According to r2SCAN, Zn2SiO4 in Pbam, #55 has a formation energy of -2.09 eV per atom. Experimentally, Zn2SiO4 (R-3) has a formation enthalpy of -1636.7 kJ/mol (298 K).

At the MACE-MPA-0 (machine-learned potential) level, Zr3GeO8 in C2/m, #12 shows a formation energy of -3.01 eV per atom.

At the LDA level, rutile SnO2 in P42/mnm, #136 shows a calculated energy gap of 0.82 eV. Experiment gives SnO2 (P42/mnm) a band gap of 3.5 eV (approximate).

At the RPBE level, a 2D sheet of HfSSe shows an ionization energy of 5.84 eV.

According to PBE, HfZrGe2O8 in P-4m2, #115 has a calculated lowest direct band-gap energy E_dir of 0.966 eV.

At the PET-OMat-S (machine-learned potential) level, SrMnPb2 in P4/nmm shows a formation energy of -0.05 eV per atom.

At the HSE06@PBE level, PbF2 in Fm-3m, #225 (+3% biaxial strain in the (111) plane, other dimensions held) shows a calculated lowest direct band-gap energy E_dir of 5.896 eV. As measured, unstrained PbF2 (cubic, Fm-3m) has a band gap of 5.0 eV.

According to PBEsol, KCu3S2 in C2/m has a cell parameter a of 14.37 Å, a lattice parameter b of 3.828 Å, a c of 8.157 Å, a ρ of 4.726 g/cm^3, an average nearest-neighbor distance of 2.401 Å and a conventional unit-cell parameter β of 113.0 degrees. In the lab, it shows a = 14.773, b = 3.946, c = 8.182 Å (single crystal, X-ray diffraction, on the paper's own axes) and a density of 4.46 g/cm³ (CsAg3S2 type, X-ray density, X-ray diffraction).